First-principles data

We ran HSE06 on SrMgPO4F (space group C2/c, No. 15) (keeping the CaMgPO4F lattice) and found that its calculated band gap is 7.9 eV.
We ran PBEsol on CaRh2O6 (space group P-31m, No. 162) (remark: without LO-TO splitting) and found that its highest zone-center phonon is 618 cm-1.
When K2AlH5 (space group P4/mmm) is calculated with PBEsol+D3(BJ), the formation energy is -0.3 eV/atom.
When VIrSb (space group F-43m) (at 2.5 GPa) is calculated with LDA, the lowest optical phonon at the zone centre (negative if imaginary) is 209.2 cm⁻¹.
When Zr2V2CN3 (space group Cmmm, No. 65) is calculated with HSE06, the calculated band gap is 0.0 eV.
When NaCa2AlS4 (space group I-42m, No. 121) is calculated with r2SCAN, the lowest optical phonon at the zone centre (negative if imaginary) is 91.38 cm⁻¹, the mean electronic relative permittivity is 3.720, the long-wavelength refractive index (mean over directions) is 1.929 and the birefringence (extraordinary less ordinary index) is -0.023.
We ran r2SCAN+D3(BJ) on V2Te (space group P4/nmm) and found that its formation energy is -0.2 eV/atom.
When TiIrZnAl (space group F-43m) (-2% uniaxial strain along [111]) is calculated with MS0, the volume is 14 Å³/atom.
We ran r2SCAN on InMoO4F (space group C2/m) and found that its lowest optical phonon at the zone centre (negative if imaginary) is 11.94 cm⁻¹, its mean electronic relative permittivity is 2.916 and its long-wavelength refractive index (mean over directions) is 1.708.
We ran PBEsol on CaCo2Ge2 (space group Fmmm, No. 69) (remark: doubtful: it relaxed to a cell whose proportions differ from the given one's by over 8%) and found that its density of states within about 0.4 eV of the Fermi level is 0.554 states/eV per atom and its highest zone-centre vibration of the computed cell is 307.9 cm⁻¹.
When Cd4Cu4As3P (space group I4mm, No. 107) is calculated with HSE06, the density of states within about 0.4 eV of the Fermi level is 0.198 states/eV per atom.
When Sr2In2O5 (space group P4/mmm, No. 123) is calculated with DD-PBE0+SOC, the calculated smallest direct gap is 3.281 eV.
When Ga3BP4 (space group P-4m2, No. 115) is calculated with HSE06, the calculated smallest direct gap is 1.452 eV.
When rhombohedral Al4C3 (sheared by +5.4% between the [0001] and [11-20] axes) is calculated with r2SCAN+D3(BJ)-ATM, the mean electronic relative permittivity is 7.293 and the long-wavelength refractive index (mean over directions) is 2.701. Experimentally, unstrained Al4C3 (hexagonal, R-3m) has a refractive index of 2.7 (at 589 nm).
We ran GW (G0W0 from r2SCAN) on ZrRu2Si (space group Fm-3m) (-3% uniaxial strain along [001], other dimensions held) and found that its calculated smallest direct gap is 0.750 eV.
When Ge3Si (space group P-4m2, No. 115) (ε_[001] = -1.5%, uniaxial) is calculated with HSE06, the calculated band gap is 0.9 eV.
When Pb2MgSnSe4 (space group P2/m, No. 10) (ε_[010] = +0.75%, uniaxial) is calculated with HISS, the calculated band gap is 0.3 eV.
We ran LDA on Fe2CoPt3 (space group P2/m, No. 10) and found that its density of states within about 0.2 eV of the Fermi level is 0.936 states/eV per atom, its spin polarisation near the Fermi level is -46.29 % and its largest spin moment on one atom is 2.784 μB.
When CaTaN2 (space group R-3m, No. 166) is calculated with LDA, the resistivity times mean free path, ρλ (in the basal plane) is 9.394 10⁻¹⁶ Ω m² and the resistivity times mean free path, ρλ (along c) is 18.05 10⁻¹⁶ Ω m².
We ran r2SCAN+D3(BJ)-ATM on orthorhombic perovskite KNbO3 (-1.6% biaxial strain parallel to (010)) (remark: without LO-TO splitting) and found that its highest zone-center phonon is 598 cm-1. Experiment gives unstrained KNbO3 (orthorhombic perovskite, Amm2) a highest zone-centre phonon of 600 cm⁻¹ (ceramic, 300 K, Raman).
We ran M06 on Zn3CdHg2Se4Te2 (space group Cm) and found that its calculated band gap is 0.5 eV.
We ran LDA on Zr3Co (space group Cmcm, No. 63) (sheared by +2.25% between the [010] and [001] axes) and found that its density of states within about 0.2 eV of the Fermi level is 1.228 states/eV per atom.
We ran HSE06+D3(BJ) on Y4O4IBr3 (space group Cm, No. 8) and found that its volume is 21 Å³/atom.
When Sr2CuAg (space group P4/mmm, No. 123) is calculated with HSE06, the calculated band gap is 0.0 eV.
When RhAuSn2 (space group P-3m1, No. 164) is calculated with PBEsol, the elastic constant C33 is 241.6 GPa, the elastic constant C44 is 53.65 GPa, the Drude plasma energy (mean over directions) is 6.781 eV, the Drude plasma energy (in the basal plane) is 7.510 eV, the Drude plasma energy (along c) is 5.015 eV and the resistivity times mean free path, ρλ (mean over directions) is 10.15 10⁻¹⁶ Ω m².
We ran r2SCAN on Y2NBi (space group P4/nmm, No. 129) and found that its lowest optical phonon at the zone centre (negative if imaginary) is 51.18 cm⁻¹.
When Tl2SnPbTe3 (space group Cm, No. 8) is calculated with PET-MAD-S 1.6 (machine-learned potential), the formation energy is -0.4 eV/atom.
When NaLi2F3 (space group Immm, No. 71) is calculated with r2SCAN (remark: without LO-TO splitting), the highest zone-center phonon is 529 cm-1.
When KCuF2 (space group I-42d, No. 122) is calculated with r2SCAN, the calculated band gap is 0.3 eV.
When Ta2NbVS8 (space group Pmm2, No. 25) is calculated with HSE06+D3(BJ) (remark: doubtful: the cell isn't fully relaxed), the calculated band gap is 0.0 eV.
When Ba4SeTe3 (space group Pmmm, No. 47) (-0.8% biaxial strain parallel to (001)) is calculated with r2SCAN+D4 (remark: without LO-TO splitting), the highest zone-center phonon is 123 cm-1.
We ran TASK on rutile NbO2 and found that its calculated band gap is 0.0 eV. In the lab, NbO2 (I41/a) shows a band gap of 0.88 eV.